First-principles data

We ran PET-MAD-S 1.6 (machine-learned potential) on Y4Zn4AlPb (space group No. 83) ((100)-plane biaxial strain: -2.4%, cell clamped out of plane) and found that its elastic strain energy is 12.96 meV/atom and its average in-plane stress (tensile positive) is -4.134 GPa.
When La2CoCuO6 (space group No. 148) is calculated with hybrid DFT (HSE06), the highest spin moment of any atom is 0.942 μ_B.
We ran LDA (VWN) on WMo2O8 (space group P-3m1) and found that its average DOS within approximately ±0.4 eV of the Fermi level is 0.279 states/eV per atom.
When Ti2CoCu (space group No. 139) is calculated with DFT (r2SCAN), the E_f is -0.08 eV/atom.
When Ag3TlGa2Te6 (space group No. 82) is calculated with DFT (r2SCAN), the bulk modulus B is 43 GPa.
We ran DFT (r2SCAN) on LaLuP2 (space group R-3m) and found that its E_f is -1.78 eV/atom.
When SnGe3Si6 (space group I-4m2) is calculated with PET-OMAD-S (machine-learned potential), the bulk modulus B is 74 GPa.
We ran GW (G0W0@r²SCAN) on BaBiSe2F (space group No. 129) (uniaxial strain ε = +1.5% along [110]) and found that its calculated direct gap Eg,dir is 1.127 eV.
When La2CrCu3P4 (space group No. 115) is calculated with rMGGAC, the calculated band gap is 0.00 eV.
We ran MACE-MPA-0 (machine-learned potential) on KNaMnH6 (space group No. 216) and found that its E_f is -0.11 eV/atom.
When SnPt4SSe9 (space group No. 156) is calculated with r²SCAN+rVV10, the density is 8.260 g/cm³, the mean nearest-neighbour (NN) spacing is 2.539 angstrom, the lattice parameter along the a axis is 3.735 angstrom, the cell parameter along the c axis is 27.32 angstrom and the ⟨d⟩ from the Sn site to its 6 NNs is 2.645 angstrom.
When N2O (space group No. 62) is calculated with DFT-LDA (remark: doubtful), the harmonic average of the effective mass of holes over crystal directions is 2.916 m_0.
When ordered Sn0.5Si0.125Ge0.375 (space group No. 160) (uniaxial strain ε = +0.75% along [0001]) is calculated with DFT (PBEsol), the average DOS within approximately ±0.2 eV of the Fermi level is 0.138 states/eV per atom, the elastic strain energy is 0.333 meV/atom and the σ (uniaxial, tension positive) is 0.630 GPa.
When SrNiYTaO6 (space group No. 216) is calculated with DFT (r2SCAN), the E_f is -2.87 eV/atom.
We ran HSE06+D3 on LuScH2Br4 (space group No. 189) and found that its cell volume per atom is 20.8 Å³ per atom.
Experiment gives C24H12Cl4N4O2S8 (P-1) at ambient pressure a volume of 13.26 Å³/atom (293 K, diffraction). We ran r²SCAN+D3(BJ) on C24H12Cl4N4O2S8 (space group No. 2) (under an applied pressure of 1.5 GPa) and found that its cell volume per atom is 11.7 Å³ per atom.
We ran DFT (PBEsol) on AgCuGa2Te3Se (space group No. 1) (P1 configuration, 50% heteroatomic pairs) and found that its energy per atom referenced to the P1-ordered phase with 67% unlike pairs is 37.72 meV/atom.
We ran DFT (PBEsol) on Fe2Co7Pt3 (space group Cm) (-1% biaxial strain in the (001) plane) and found that its magnetic moment per atom is 1.50 μB per atom.
We ran PBEsol+DMFT on HfFePd6 (space group No. 123) ((001) in-plane biaxial strain of -2.4%) and found that its maximum long-time d-shell magnetic moment in the paramagnetic phase is 2.987 μ_B and its maximum short-time (τ = 0) d-shell moment is 3.090 μ_B.
When TaNiGa (space group No. 63) ((010) in-plane biaxial strain of -3%) is calculated with DFT (PBEsol), the average DOS within approximately ±0.2 eV of the Fermi level is 0.469 states/eV per atom, the elastic strain energy is 16.24 meV/atom and the average in-plane stress (tensile positive) is -6.364 GPa.
When PbSnZn2Se4 (space group No. 160) is calculated with SevenNet-l3i5 (machine-learned potential) (remark: doubtful: this method may have relaxed the cell to another structure than the given one), the E_f is -0.45 eV/atom.
When In2Sc3GaN6 (space group No. 6) is calculated with evGW@r²SCAN, the calculated band gap is 2.53 eV.
When Al5B2P2As5 (space group R3m) is calculated with DFT (r2SCAN), the E_f is -0.33 eV/atom.
We ran DFT (r2SCAN) on ScTaCoSi2 (space group No. 12) and found that its calculated band gap is 0.00 eV.